DFT results

Formula; Space group; Case; Functional; Volume [Å³/atom]; experiment
NiLuBC; P4/nmm; -; r2SCAN meta-GGA; 11.3; -
RuRhSb2; P21/c; no spin; r2SCAN meta-GGA; 18.5; -
Cs3Na2SnAs3 (cesium sodium tin arsenide); P-62m; -; r2SCAN+rVV10; 36.6; -
KTh2V3O12 (potassium thorium vanadium oxide); C2/c; -; r2SCAN meta-GGA; 14.6; -
Cs4Te2Cl3; I4/mmm; -; r2SCAN+rVV10; 37.7; -
NaTiO5P; Cc; -; DFT (PBEsol); 11.3; -
MgCrN2; R-3m; -; r2SCAN meta-GGA; 9.2; -
MgSrGe2O6; R3; -; HSE06 hybrid DFT; 11.0; -
intermetallic Sr2GaSn; Amm2; -; r2SCAN meta-GGA; 33.0; -
Ca3NiC6; P63/m; -; r2SCAN meta-GGA; 16.9; -
Li3LuF6 (lithium lutetium fluoride); C2/m; -; r2SCAN+rVV10; 10.8; -
MgScAlO4 (magnesium scandium aluminum oxide); R3m; -; r2SCAN meta-GGA; 10.8; -
LiMgCuSi2 (lithium magnesium copper silicide); R3m; -; DFT (PBE); 16.4; -
tin disulfide; P6_3/mmc; -; r2SCAN+rVV10; 25.8; -
RbIF2; Pa-3; -; r2SCAN+rVV10; 24.7; -
intermetallic Sr3Pt; Cmcm; -; r2SCAN meta-GGA; 38.3; -
intermetallic BaCuZn2; R-3m; -; r2SCAN meta-GGA; 23.4; -
LaCu2; P6/mmm; -; r2SCAN+rVV10; 20.3; volume = 20.76 Å³/atom (diffraction)
BiSbS3; P2_1/m; -; r2SCAN meta-GGA; 26.1; -
silver thiocyanate; P6_3mc; -; r2SCAN meta-GGA; 22.7; AgSCN (C2/c): volume = 17.71 Å³/atom (diffraction)
GaLaOI2; P4/nmm; -; rev-vdW-DF2; 28.7; -
Cs4PbSe3 (cesium lead selenide); Amm2; -; DFT (PBE); 46.9; -
Li2AgSb (lithium silver antimonide); F-43m; -; HSE06 hybrid DFT; 18.1; volume = 17.83 Å³/atom (diffraction)
MoLaSbO6; P-42_1m; -; r2SCAN meta-GGA; 15.8; -